DFT results

InP (indium monophosphide) (P4_2/mnm, no. 136), (001) facet, 6.2 Å thick film by HISS -> computed minimum direct band gap 1.391 eV [experimental value: bulk InP (cubic (-43m), F-43m): band gap = 1.35 eV]
GeS2 (germanium disulphide) (Fdd2, no. 43), (010) facet, 15.0 Å thick film by HSE06 -> computed minimum direct band gap 2.735 eV
β-YF3-type ytterbium(III) fluoride (010), 16.9 Å thick film by SCAN+rVV10 (remark: 4f levels left out) -> computed minimum direct band gap 8.022 eV
h-BN (P63/mmc), sheet, 5 layers by r2SCAN -> computed minimum direct band gap 5.334 eV [experimental value: BN (hexagonal layered, P63/mmc): smallest direct gap = 6.36 eV (film, 300 K, photocurrent excitation spectroscopy)]
Hf3TiS4Se4 (Cm, no. 8) by HSE06+D3 -> computed minimum direct band gap 0.964 eV
MgHg3SeTe3 (11-20) (R3m, no. 160), 11.3 Å thick film by HISS -> computed minimum direct band gap 1.561 eV
Cs4TeHI (I4mm, no. 107) by HSE06 -> computed minimum direct band gap 2.954 eV
RbGeF2Cl (P21/m), (010) surface, 15.0 Å film by SG4 -> computed minimum direct band gap 3.619 eV
Cu2ZnSiSSe3 (010) (Cm, no. 8), 11.5 Å thick film by HSE06 -> computed minimum direct band gap 2.199 eV
Sb4S3Te3 (P2/m), sheet, 1 layer by HSE06+D3(BJ) -> computed minimum direct band gap 0.542 eV
In2AlN3 (100) (I-4m2, no. 119), 10.1 Å thick film by r2SCAN -> computed minimum direct band gap 0.897 eV
NaAlSe2 (110) (I-42d, no. 122), 9.4 Å thick film by MVS -> computed minimum direct band gap 3.905 eV
Hf2S3Te (Pm), sheet, 2 layers by HISS+SOC -> computed minimum direct band gap 0.814 eV
In4AlAs2Sb3 (100) (Imm2, no. 44), 8.9 Å thick film by HSE06 -> computed minimum direct band gap 1.293 eV
Y2NBi (100) (P4/nmm, no. 129), 9.0 Å thick film by HSE06 -> computed minimum direct band gap 0.699 eV
SrHOBr (C2/m, no. 12) by MS1 -> computed minimum direct band gap 5.205 eV
LiF2H (10-10) (R-3m, no. 166), 5.2 Å thick film by HSE06 -> computed minimum direct band gap 8.323 eV
RbCuO2 (C2/c, no. 15) by HSEsol -> computed minimum direct band gap 3.232 eV
GaAl3N2P2 (11-20) (P3m1, no. 156), 7.0 Å thick film by GAM -> computed minimum direct band gap 1.670 eV
MgCdZn2O4 (100) (I-4m2, no. 119), 4.4 Å thick film by HSEsol -> computed minimum direct band gap 2.909 eV
CaCdPH (11-20) (P6_3mc, no. 186), 4.2 Å thick film by HISS -> computed minimum direct band gap 3.164 eV
CuAsO4 (110) (I4_1md, no. 109), 4.5 Å thick film by optB88-vdW -> computed minimum direct band gap 0.647 eV
GaAlSb2 (110) (I-42d, no. 122), 4.3 Å thick film by HISS+SOC -> computed minimum direct band gap 2.176 eV
CdZn2S2Se (R3m), (11-20) surface, 5.9 Å film by GW (G₀W₀@PBEsol) -> computed minimum direct band gap 3.882 eV
CuInS2 (copper indium disulfide) (Pna2_1, no. 33), (010) facet, 11.6 Å thick film by HSE06 -> computed minimum direct band gap 1.773 eV [experimental value: bulk CuInS2 (chalcopyrite, I-42d): band gap = 1.5 eV (298 K)]
BeZn3S2Se2 (R3m, no. 160) by HSE03 -> computed minimum direct band gap 2.687 eV
AuCoS2 (R-3m), (11-20) surface, 10.0 Å film by WC (remark: doubtful: the gap is so narrow that the bands may be crossed or inverted) -> computed minimum direct band gap 0.125 eV
Al4NP3 (11-20) (R3m, no. 160), 5.5 Å thick film by HISS -> computed minimum direct band gap 1.590 eV
CdZnS2 (Pna21), (110) surface, 10.3 Å film by HISS -> computed minimum direct band gap 3.131 eV
Pd3V2S8 (P-3m1), sheet, 2 layers by HSE06+D3 -> computed minimum direct band gap 2.511 eV
InGaAl2N4 (C2/m, no. 12) by r2SCAN+D4 -> computed minimum direct band gap 2.893 eV
BaSe2S (100) (P-42_1m, no. 113), 3.5 Å thick film by HSE03 -> computed minimum direct band gap 1.468 eV